{"formula": "filled skutterudite EuOs₄Sb₁₂", "measured": "saturation moment per atom 0.3529 μB (1.8 K, magnetisation)", "xc": "PBE0", "remark": "in its own antiferromagnetic order", "net moment [μB per atom]": 0.00}
{"formula": "hexagonal Y₅Sn₃", "sg": "P6₃/mcm, no. 193", "xc": "r²SCAN", "net moment [μB per atom]": 0.05}
{"formula": "CuAl2-type dimanganese boride", "measured": "formation enthalpy -91.6 kJ/mol (tetragonal, 298 K)", "xc": "BLYP", "energy of formation [eV per atom]": -0.27}
{"formula": "tetragonal YB₄ (yttrium tetraboride)", "sg": "P4/mbm, no. 127", "measured": "a = 7.111, c = 4.017 Å", "xc": "LAK", "lattice constant a [Å]": 7.123, "lattice constant c [Å]": 4.035}
{"formula": "wolframite-type manganese molybdate", "sg": "P2/c, no. 13", "measured": "MnMoO4 (C2/m): volume 14.23 Å³/atom (diffraction)", "xc": "r²SCAN", "volume [Å³ per atom]": 11.2}
{"formula": "hexagonal K₃SmGa₃B₁₂S₁₂I", "sg": "P6₃22, no. 182", "xc": "r2SCANh", "energy of formation [eV per atom]": -0.96}
{"formula": "CsBi3Se5", "sg": "Pnma", "xc": "HSE", "energy of formation [eV per atom]": -0.62}
{"formula": "rhombohedral cesium germanium bromide", "sg": "R3m, no. 160", "xc": "vdW-DF3-opt2", "volume [Å³ per atom]": 34.3}